First-principles data

TiNbO4 (titanium niobium oxide) in Cmmm, orthorhombic, -3% biaxial strain parallel to (100) by DFT (PBEsol) -> mean atomic volume 10.5 Å³ per atom
ordered AlP0.5As0.5 in P3m1, trigonal, [11-20] axis strained uniaxially by +0.5% by DFT (r2SCAN) -> mean atomic volume 21.8 Å³ per atom
Cu in Fm-3m by DFT (PBEsol) -> mean atomic volume 11.4 Å³ per atom; vs experiment: volume = 11.81 Å³/atom (diffraction)
Si8C5Ge3 in Pm, monoclinic, 10 GPa by SevenNet-l3i5 (machine-learned potential) -> mean atomic volume 13.0 Å³ per atom
K2TaBiO6 (potassium tantalum bismuth oxide) in P4/mmm, tetragonal by MACE-MPA-0 (machine-learned potential) -> mean atomic volume 14.3 Å³ per atom
MgO (magnesium oxide) in P4/mmm, tetragonal by rev-vdW-DF2 -> mean atomic volume 16.1 Å³ per atom; vs experiment: MgO (Fm-3m): volume = 9.34 Å³/atom (296 K, diffraction)
Mo2S2SeTe in P3m1, trigonal, +1% biaxial strain parallel to (0001) by PBE+rVV10L -> mean atomic volume 20.8 Å³ per atom
CrPtO2 (chromium platinum oxide) in C2/m, monoclinic, +2% biaxial strain parallel to (010) by DFT (PBEsol) -> mean atomic volume 11.0 Å³ per atom
L12 NiPd3 by SevenNet-0 (machine-learned potential) -> mean atomic volume 14.4 Å³ per atom
V4In2BO in P-3m1, trigonal by PET-OMat-S (machine-learned potential) (remark: doubtful: it relaxed to a cell whose proportions differ from the given one's by over 8%) -> mean atomic volume 15.0 Å³ per atom
hexagonal LuSi2, +1.5% biaxial strain parallel to (0001) by DFT (r2SCAN) -> mean atomic volume 18.4 Å³ per atom; vs experiment: unstrained LuSi2 (P6/mmm): volume = 16.31 Å³/atom (diffraction)
In5AlN6 (indium aluminum nitride) in Cm, monoclinic, 7.5 GPa by DFT (PBEsol) -> mean atomic volume 13.9 Å³ per atom